Simulation summary

WSeS (space group P-6m2), -2.4% biaxial strain in the (0001) plane; HSE06@PBE; calculated direct gap E_g,dir: 2.292 eV; vs measured: WSeS (alloy, P63/mmc): optical gap 1.77 eV (1 layer, micro-photoluminescence peak)
GaInS2 (space group R3m); HSE06@PBE; calculated direct gap E_g,dir: 1.716 eV